Simulation summary

EAM (force field) run on hcp Re (space group P63/mmc), at 5 GPa finished: volume = 14.5 Å³/atom [measured: Re (P63/mmc) at ambient pressure: volume 14.71 Å³/atom (diffraction)]